Simulation summary

LaAg3Al2 (Cmmm) by AM05 -> cell volume per atom 19.6 Å3/atom [expt.: LaAg3Al2 (P6/mmm): volume = 20.21 Å³/atom (diffraction)]
PbHgCl6 (R-3, #148) by PET-MAD-S 1.6+D3(BJ) (machine-learned potential) -> cell volume per atom 25.9 Å3/atom
SnAuNi (I4/mmm, #139) by HSE06 -> cell volume per atom 17.2 Å3/atom
Bi2Te2Se (C2/m, #12) by GFN1-xTB (tight binding) -> cell volume per atom 28.4 Å3/atom
ordered IrAsTe0.25Se0.75 (R3, #146) by r²SCAN -> cell volume per atom 18.3 Å3/atom
beta-MoGe2 (I4/mmm) by HSE06 -> cell volume per atom 14.8 Å3/atom [expt.: MoGe2 (Pnma): volume = 15.65 Å³/atom (diffraction)]
In2CdF4 (I4/mmm) by vdW-DF-cx -> cell volume per atom 17.0 Å3/atom
ordered BeSn0.5Si0.5As2 (I-4, #82) by r²SCAN -> cell volume per atom 20.6 Å3/atom
caesium zirconium chloride (P-3m1, #164) by r²SCAN+rVV10 -> cell volume per atom 29.9 Å3/atom [expt.: Cs2ZrCl6 (Fm-3m): volume = 31.31 Å³/atom (diffraction)]
AgYS2 (P-42_1m, #113) by LDA -> cell volume per atom 20.4 Å3/atom
NbRh2 (Fd-3m) by SCAN -> cell volume per atom 15.2 Å3/atom
Au4Cd2Sn3BiSb2 (I-42m) by r²SCAN+SOC -> cell volume per atom 25.1 Å3/atom
ordered AgGaS1.5Te0.5 (C2, #5), -1.5% biaxial strain in the (010) plane by revPBE0 -> cell volume per atom 24.0 Å3/atom
ordered Sc0.375In0.375Ga0.25N (P2/m, #10), -1.2% biaxial strain in the (010) plane by PET-OMat-S+D3(BJ) (machine-learned potential) -> cell volume per atom 11.2 Å3/atom
wurtz-stannite Cu2MgSiS4, -2.4% biaxial strain in the (010) plane by SevenNet-l3i5 (machine-learned potential) -> cell volume per atom 18.6 Å3/atom [expt.: unstrained Cu2MgSiS4 (Pmn21): volume = 18.83 Å³/atom (293 K, diffraction)]
L12 Pd3Ti by EAM (force field) -> cell volume per atom 15.7 Å3/atom [expt.: volume = 13.94 Å³/atom (diffraction)]
gallium orthoniobate (C2/m, #12), -0.75% biaxial strain in the (001) plane by r²SCAN -> cell volume per atom 12.3 Å3/atom [expt.: unstrained GaNbO4 (C2): volume = 12.59 Å³/atom (diffraction)]
WNbTaSi6 (P2, #3) by r²SCAN+SOC -> cell volume per atom 14.1 Å3/atom
PbMn3 (P6_3/mmc, #194) by PET-OMat-S (machine-learned potential) -> cell volume per atom 14.2 Å3/atom
CoTi2 (I4/mmm, #139) by optB88-vdW -> cell volume per atom 14.1 Å3/atom [expt.: CoTi2 (Fd-3m): volume = 12.70 Å³/atom (diffraction)]
Pt3Se4S2 (C2/m) by r²SCAN+D3(BJ) -> cell volume per atom 20.4 Å3/atom
oxygen (P4_2/mnm, #136) by r²SCAN+D3(BJ)-ATM -> cell volume per atom 18.0 Å3/atom
Ag5Sr (P6/mmm, #191), -1.5% biaxial strain in the (11-20) plane by optB88-vdW -> cell volume per atom 21.6 Å3/atom [expt.: unstrained Ag5Sr (P6/mmm): volume = 21.47 Å³/atom (diffraction)]
CdZnHfSc (P4mm, #99) by MS0 -> cell volume per atom 19.5 Å3/atom
Rb2VF4 (I4/mmm), -1% biaxial strain in the (001) plane by LC-ωPBE -> cell volume per atom 17.3 Å3/atom
As2O2Se (I4/mmm, #139) by r²SCAN -> cell volume per atom 14.2 Å3/atom
AlInSi2S6 (Cm), -1.2% uniaxial strain along [100] by r²SCAN+D3(BJ) -> cell volume per atom 20.8 Å3/atom
magnesium telluride (R3m, #160), -1% biaxial strain in the (0001) plane by mBEEF -> cell volume per atom 33.3 Å3/atom [expt.: unstrained MgTe (P63mc): volume = 32.42 Å³/atom (diffraction)]
In6Hg3Hf2La (C2/m, #12) by SOGGA -> cell volume per atom 22.1 Å3/atom
beta-cobalt monoaluminide by LDA -> cell volume per atom 10.9 Å3/atom
HgCd4SSe4 (R3m) by SOGGA -> cell volume per atom 27.4 Å3/atom
Al2InP2Sb (I-4m2, #119), at 8 GPa by BEEF-vdW -> cell volume per atom 23.2 Å3/atom